DFT results

Compound, Symmetry, System, experiment, Method, Remark, Result
SrCoPdGa, No. 25, 1 + 1 superlattice, -, optB88-vdW, -, density of states within about 0.4 eV of the Fermi level 0.790 states/eV per atom; spin polarisation near the Fermi level -48.63 %; largest spin moment on one atom 1.114 μB
Sb₂SSe₂, -, 2D slab, -, optB88-vdW, doubtful: it includes the strain energy of another functional's geometry, formation energy -0.25 eV per atom
Ta₄MoWFe₂, No. 123, 1 + 1 superlattice, -, DFT (PBEsol), -, volume 15.2 Å³ per atom
K₄Sn₄As₂SbP, No. 8, -, -, DFT (r2SCAN), -, calculated band gap 0.69 eV
chalcopyrite MgSiP₂, No. 122, -, -, PBEsol+D3(BJ), doubtful: it includes the strain energy of another functional's geometry, formation energy -0.39 eV per atom
chalcopyrite AgInS₂, -, -, -, PET-MAD-S 1.6 (machine-learned potential), -, formation energy -0.59 eV per atom
MoCoNi₃, No. 8, -, -, DFT (PBEsol), -, density 9.827 g/cm³; mean distance to the nearest neighbour 2.476 Å; lattice constant a 7.943 Å; lattice constant b 3.514 Å; lattice constant c 5.609 Å; β of the conventional cell 134.4 °
MnCu₅, No. 38, -, -, HISS, not the ground state, magnetic moment 0.76 μB per atom
A15 V3Sn, Pm-3n, -, -, DFT-LDA, -, density of states within about 0.4 eV of the Fermi level 1.421 states/eV per atom
Ru₂P₂SeS, No. 2, 4 + 4 superlattice, -, DFT (r2SCAN), -, volume 15.7 Å³ per atom
scheelite CaWO₄, -, -, "volume = 13.04 Å³/atom (298 K, diffraction)", DFT (r2SCAN), -, volume 13.1 Å³ per atom
Ti₂Ru₃BiSb, No. 160, 1 + 1 superlattice, -, MACE-MPA-0 (machine-learned potential), -, formation energy -0.37 eV per atom
C15 TiCo2, Fd-3m, -, -, MS2, -, density of states within about 0.4 eV of the Fermi level 1.296 states/eV per atom
VRuCoPt, No. 47, -, -, DFT-LDA, -, density of states within about 0.4 eV of the Fermi level 0.888 states/eV per atom
CoPdMnNi, No. 166, 4 + 4 superlattice, -, DFT (PBEsol), -, formation energy 0.12 eV per atom
MgCdCo₂Ni₂In₂, No. 115, 1 + 1 superlattice, -, DFT (r2SCAN), -, magnetic moment 0.36 μB per atom
MoCo3Ni4, I4/mmm, -, -, EAM (force field), -, volume 11.5 Å³ per atom
Ca2SnPbAsP, P4mm, 1 + 1 superlattice, -, r2SCAN+D3(BJ), -, density of states within about 0.4 eV of the Fermi level 0.219 states/eV per atom
3R-NbS₂, -, -, -, rev-vdW-DF2, -, density of states within about 0.4 eV of the Fermi level 0.723 states/eV per atom; shear modulus (Hill average) 27.99 GPa; Young's modulus (Hill average) 71.57 GPa; elastic constant C11 178.2 GPa; elastic constant C12 65.26 GPa; elastic constant C13 11.98 GPa
V2InC, P63/mmc, -, -, MACE-MPA-0 (machine-learned potential), -, formation energy -0.39 eV per atom
Sr₂FeCuO₄, No. 38, 1 + 1 superlattice, -, SCAN+rVV10, -, magnetic moment 0.54 μB per atom
ErVS4, I41/amd, -, -, DFT (PBEsol), -, formation energy -1.16 eV per atom
V₂Cr₂GaSnC₂, No. 156, 1 + 1 superlattice, -, DFT (r2SCAN), -, magnetic moment 0.59 μB per atom
Hf3Zr3GeBi2, P-6, 1 + 1 superlattice, -, DFT (r2SCAN), -, volume 22.5 Å³ per atom